Computed values

Formula & Symmetry & System & Method & Atomic volume [Å³ per atom] & experiment \\
\hline
Au5NiAs & P4/mmm & - & BEEF-vdW & 18.8 & - \\
SrTiV$_2$O$_8$ (strontium titanium vanadium oxide) & No. 164 & under biaxial strain of +3.6% in the (11-20) plane & PET-OMat-S (machine-learned potential) & 15.9 & - \\
Sb$_2$AsS$_2$ & No. 12 & - & r2SCAN+D3(BJ) & 24.4 & volume 24.04 Å³/atom (diffraction) \\
KNCO & No. 160 & - & r2SCAN meta-GGA & 19.8 & - \\
Ru-Ni-Al compound Ru$_4$NiAl$_5$ & No. 12 & - & r2SCAN+rVV10 & 12.9 & - \\
Cd3HgSe4 & Pmm2 & - & Stillinger-Weber (force field) & 27.8 & - \\
Ba2RuFeO6 & Fm-3m & -0.75% uniaxial strain along [111] & DFT (PBEsol) & 12.5 & - \\
Ba2InBiO6 & P4/mmm & P4/mmm order with 33% unlike pairs & r2SCAN meta-GGA & 15.4 & - \\